Calculated properties

Cu₂MnZrS₄ (Fmm2, orthorhombic) by hybrid DFT (HSE06) -> theoretical largest eigenvalue gap in the neighborhood of the Fermi level 2.328 eV, theoretical E_LUMO − E_HOMO 2.328 eV, largest atomic spin magnetic moment 4.343 μ_B
glaserite-type Rb₃NaRu₂O₈, neutral Na self-interstitial, supercell size: 28 atoms by B3PW91 (remark: doubtful) -> theoretical largest eigenvalue gap in the neighborhood of the Fermi level 1.145 eV
KSnFBr₂ (P2₁/m, monoclinic) by RS-DDH -> theoretical largest eigenvalue gap in the neighborhood of the Fermi level 4.546 eV, theoretical E_LUMO − E_HOMO 4.546 eV
GdMnGe₂O₇ (Cmme, orthorhombic), neutral Gd-on-Mn antisite, supercell size: 44 atoms by hybrid DFT (HSE06) -> theoretical largest eigenvalue gap in the neighborhood of the Fermi level 3.656 eV, theoretical E_LUMO − E_HOMO 3.656 eV, M_tot per cell 47 μ_B, largest atomic spin magnetic moment 6.943 μ_B
MgCdZnO3 (C2/m), neutral Cd-on-Zn antisite, 36-atom cell by DD-RSH-CAM -> theoretical largest eigenvalue gap in the neighborhood of the Fermi level 3.341 eV, theoretical E_LUMO − E_HOMO 3.341 eV
Sr₅Se₄Te (I4/m, tetragonal), Sb substituting for Se, 1 of 16 replaced by hybrid DFT (HSE06) -> theoretical largest eigenvalue gap in the neighborhood of the Fermi level 1.315 eV, theoretical E_LUMO − E_HOMO 0.878 eV, M_tot per cell 1 μ_B, largest atomic spin magnetic moment 0.530 μ_B
Li₂BeSiTe₄ (I4̄, tetragonal) by optB86b-vdW -> theoretical largest eigenvalue gap in the neighborhood of the Fermi level 1.498 eV, theoretical E_LUMO − E_HOMO 1.498 eV
B₄PAsSb₂ (I4̄2m, tetragonal), neutral Sb-on-P antisite, supercell size: 40 atoms by hybrid DFT (HSE06) -> theoretical largest eigenvalue gap in the neighborhood of the Fermi level 1.327 eV, theoretical E_LUMO − E_HOMO 1.327 eV
Sc₂GeSb₂Te₇ (P3̄m1, trigonal), Se substituting for Te (next to 3 Sc), 1 of 21 replaced by rVV10 -> theoretical largest eigenvalue gap in the neighborhood of the Fermi level 0.313 eV, theoretical E_LUMO − E_HOMO 0.313 eV
MgCd3S3Se (Pm), neutral Cd vacancy (site 2 of 3), 32-atom cell by DD-RSH-CAM -> theoretical largest eigenvalue gap in the neighborhood of the Fermi level 2.807 eV, theoretical E_LUMO − E_HOMO 2.807 eV
CuPtBiS3 (P212121), Cd substituting for Cu, 12.5% Cd by hybrid DFT (HSE06) -> theoretical largest eigenvalue gap in the neighborhood of the Fermi level 1.252 eV, theoretical E_LUMO − E_HOMO 0.000 eV
SnGeSi₄N₈ (I4̄, tetragonal) by B3LYP -> theoretical largest eigenvalue gap in the neighborhood of the Fermi level 4.579 eV, theoretical E_LUMO − E_HOMO 4.579 eV
Be₂Sn₂P₃As (C2, monoclinic), Ga substituting for Sn, 1 of 8 replaced by LAK -> theoretical largest eigenvalue gap in the neighborhood of the Fermi level 1.361 eV, theoretical E_LUMO − E_HOMO 0.000 eV
BeCd₄Te₅ (I4̄, tetragonal), Au substituting for Cd, 1 of 12 replaced by mBEEF -> theoretical largest eigenvalue gap in the neighborhood of the Fermi level 1.284 eV, theoretical E_LUMO − E_HOMO 0.000 eV
Cs₂TaSBr₅ (I4mm, tetragonal) by DFT (PBEsol) -> theoretical largest eigenvalue gap in the neighborhood of the Fermi level 1.703 eV, theoretical E_LUMO − E_HOMO 1.703 eV
wolframite-type MgMoO₄ by DFT (r2SCAN) -> theoretical largest eigenvalue gap in the neighborhood of the Fermi level 2.909 eV, theoretical E_LUMO − E_HOMO 2.909 eV; vs observed: MgMoO4 (C2/m): band gap 4.97 eV (single crystal, optical absorption edge)
tetragonal BaMoO₄ by TM -> theoretical largest eigenvalue gap in the neighborhood of the Fermi level 4.171 eV, theoretical E_LUMO − E_HOMO 4.171 eV; vs observed: optical gap 4.43 eV (at an unstated temperature, by optical absorption, on a single crystal)
chalcopyrite ZnSiP₂ (I4̄2d, tetragonal) by DFT (LDA) -> theoretical largest eigenvalue gap in the neighborhood of the Fermi level 1.274 eV, theoretical E_LUMO − E_HOMO 1.274 eV; vs observed: band gap 2.1 eV (chalcopyrite)
BaAg₂SiSe₂Te₂ (C2, monoclinic), Bi substituting for Se, 1 of 8 replaced by DFT (r2SCAN) -> theoretical largest eigenvalue gap in the neighborhood of the Fermi level 0.514 eV, theoretical E_LUMO − E_HOMO 0.000 eV
TaCl3Br (Immm), neutral Br interstitial, 30-atom cell by vdW-DF-C09 (remark: doubtful) -> theoretical largest eigenvalue gap in the neighborhood of the Fermi level 0.405 eV
Ag₂HgSnS₂Se₂ (C2, monoclinic), Au substituting for Ag, 12.5% Au doping by GW (G₀W₀@HSE06) -> theoretical largest eigenvalue gap in the neighborhood of the Fermi level 0.917 eV, theoretical E_LUMO − E_HOMO 0.917 eV
Cd2Hg2ZnSe5 (I-4m2) by hybrid DFT (HSE06) -> theoretical largest eigenvalue gap in the neighborhood of the Fermi level 0.746 eV, theoretical E_LUMO − E_HOMO 0.746 eV
Na5H4F (R-3m) by hybrid DFT (HSE06) -> theoretical largest eigenvalue gap in the neighborhood of the Fermi level 4.786 eV, theoretical E_LUMO − E_HOMO 4.786 eV
MgZnGa₂Al₂O₈ (Imm2, orthorhombic), neutral Ga-on-Al antisite, supercell size: 28 atoms by PBE0 -> theoretical largest eigenvalue gap in the neighborhood of the Fermi level 6.035 eV, theoretical E_LUMO − E_HOMO 6.035 eV